Computed values

According to DFT (PBEsol), Hf2GeSiO8 (space group Pmmm) has a ΔEf of -2.79 eV atom⁻¹.
According to AM05, YTaO4 (space group P-4m2) (remark: doubtful) has an average electron effective mass of 0.65 mₑ.
At the MACE-MPA-0 (machine-learned potential) level, MoN (space group P6_3/mmc) (biaxial ε∥ = -1%, (0001) plane) shows an E(ε) − E(0) of 5.203 meV/atom and an average in-plane stress (σxx + σyy)/2 (tensile > 0) of -8.630 GPa.
According to MACE-MPA-0 (machine-learned potential), calcite-type GaBO3 (space group R-3c) (+1% biaxial strain in the (0001) plane) has an E(ε) − E(0) of 2.616 meV/atom and an average in-plane stress (σxx + σyy)/2 (tensile > 0) of 4.599 GPa.
According to DFT (PBE), VO2 (space group P21/c) (on the lattice of ZrO2) has a calculated band gap of 0.00 eV. In experiments on unstrained VO2 (phase not stated), the band gap is 0.6 eV (insulating phase).
According to DFT (PBE), cubic BP (biaxial ε∥ = +1.5%, (001) plane) has a calculated Eg^dir of 3.148 eV. As measured, BP (F-43m) has a smallest direct gap of 4.25 eV (film, photo- and electroreflectance).
At the MACE-MPA-0 (machine-learned potential) level, MgPbSn2O6 (space group P4/mmm) shows a ΔEf of -1.57 eV atom⁻¹.
At the SCAN level, Li2BaTa2O7 (space group I4/mmm) (uniaxially strained by -0.75% along [110]) shows an average electron effective mass of 0.44 mₑ.